Calculated properties

α-quartz SiO2 by DFT-PBEsol (remark: without LO-TO splitting) -> highest Γ-point phonon frequency 1140 cm-1 [lab value: highest zone-centre phonon = 1157 cm⁻¹ (1.5 K, infrared reflectivity fit)]
CdZn2S2Te [P3m1] by PET-OMAD-S (machine-learned potential) (remark: without LO-TO splitting) -> highest Γ-point phonon frequency 316 cm-1
HfMoTi2N4 [I-4m2] by DFT-PBEsol (remark: without LO-TO splitting) -> highest Γ-point phonon frequency 600 cm-1
beta-SrSi2 [I4_1/amd, #141] by PET-OMAD-S (machine-learned potential) (remark: without LO-TO splitting) -> highest Γ-point phonon frequency 437 cm-1